DFT results

| Crystal | Space group | System | Method | Volume [Å³/atom] | experimental value |
|---|---|---|---|---|---|
| TaCu$_2$Pd intermetallic | No. 59 | - | r2SCAN | 13.9 | - |
| CuAl intermetallic | No. 221 | - | PET-OMat-S (machine-learned potential) | 13.2 | CuAl (C2/m): volume 14.03 Å³/atom (diffraction) |
| magnesium aluminum gallium selenide (MgAlGaSe$_4$) | No. 16 | (3,3) superlattice | HSE06 | 25.4 | - |
| molybdenum phosphide (MoP) | No. 62 | - | HSE06 | 14.2 | MoP (P-6m2): volume 14.35 Å³/atom (diffraction) |
| D0a TiCu$_3$ | - | - | HSE06 | 12.9 | - |
| gallium bismuth sulfide (GaBiS) | No. 12 | - | r2SCAN+D3(BJ) | 27.0 | - |
| AgAuAl$_2$ intermetallic | No. 6 | (3,3) superlattice | r2SCAN | 16.9 | - |
| iridium tin germanide (Ir$_2$SnGe) | No. 164 | (2,2) superlattice | PET-OMat-S (machine-learned potential) | 18.3 | - |
| BaLa2Fe | R3m | - | r2SCAN+rVV10 | 34.9 | - |
| Nb$_2$CrRh intermetallic | No. 123 | - | MACE-MPA-0 (machine-learned potential) | 15.5 | - |
| Zr$_2$Al intermetallic | No. 63 | - | HSE06 | 20.7 | - |
| PdPtAuZn intermetallic | No. 123 | (2,2) superlattice | PET-MAD-S 1.6 (machine-learned potential) | 15.3 | - |
| zinc-blende HgSe | F-43m | - | PBEsol | 29.0 | volume 28.07 Å³/atom (diffraction) |
| MnFeNi$_4$Ga$_2$ intermetallic | No. 123 | - | MACE-MPA-0 (machine-learned potential) | 12.1 | - |
| Sc$_4$CoZnGa$_2$ intermetallic | No. 166 | - | PBEsol | 17.2 | - |
| KCuC2 | P4/mmm | - | PBEsol+D3 | 21.4 | KCuC2 (P42/mmc): volume 22.92 Å³/atom (diffraction) |